Calculated properties

Compound, Space group, Case, Method, Remark, Result, observed
Au2Ca4PbPt, I4/mmm, -, r2SCAN, -, net magnetic moment μ 0.00 μB/atom, -
PrCuSb2, P4/nmm, -, r²SCAN+rVV10, 4f moments left out, net magnetic moment μ 0.00 μB/atom, "saturation moment per atom 0.35 μB (layered tetragonal, single crystal, in a saturating field, along c, 3 K, SQUID magnetisation)"
johannsenite (CaMnO6Si2), -, -, PBE, -, calculated density 3.44 g/cc; decomposition energy ΔEd (compound minus competing phases) 32 meV atom⁻¹; atomization energy per atom 5.96 eV/atom, density 3.52 g/cm³ (johannsenite)
B2K3Nb3O12, P31m, -, r²SCANh, -, V/N 13.2 A^3/atom, volume 13.16 Å³/atom (diffraction)
Ac4NiO8Pd, Cmmm, -, r²SCAN+U, -, calculated smallest direct gap 1.11 eV, -
Al3Na3Sb4, I-43d, -, r2SCAN, -, V/N 25.4 A^3/atom, -
Nb5AuBeSi, Fmmm, -, r2SCAN, -, calculated density 8.95 g/cc; atomization energy per atom 5.82 eV/atom; electronic DOS g(EF) 0.76 per eV per atom, -
P2SrZn2, P-3m1, -, a fit to the RPA's screening (on r²SCAN's bands), -, inverse range of the dielectric screening 1.26 Å⁻¹, -
BiCl12Cs4Sb, R-3m, gap: HSE06, the Bethe-Salpeter equation (on r²SCAN's bands), -, Eb^BSE (lowest singlet exciton) 0.464 eV; energy separation from S1 to the first bright excitonic state 0.000 meV; energy of the first non-dark singlet exciton relative to the lowest singlet 0.000 meV; total oscillator strength density of the lowest-lying bright exciton 0.29 per nm³; lowest bright exciton oscillator strength for optimally polarised light 0.4 per nm³; singlet–triplet energy gap ΔEST 5.1 meV, -
O6Pb2SiTi, Pmn2_1, -, HSE06, -, calculated electronic band gap 4.48 eV, -
RbSe4V2, Pnnm, -, r²SCAN+rVV10, -, calculated smallest direct gap 0.66 eV, -
Cr2NbO8W, Cmmm, -, r2SCAN, -, heat of formation -2.50 eV/atom, -
C2N2NiSr, R-3m, -, r2SCAN, -, net magnetic moment μ 0.00 μB/atom, -
MnO4ScTi, C2/m, -, r²SCAN+U, -, calculated density 4.20 g/cc; decomposition energy ΔEd (compound minus competing phases) 21 meV atom⁻¹, -
PS2Si, P2/m, start: r²SCAN, G0W0 from r²SCAN, -, minimum direct band gap Eg (G0W0 on r2SCAN) 2.69 eV; offset of the smallest direct gap above the band gap in G0W0 starting from r2SCAN 0.03 eV, -
Cs2NaCmCl6, Fm-3m, -, r²SCAN+rVV10, -, heat of formation -2.47 eV/atom, -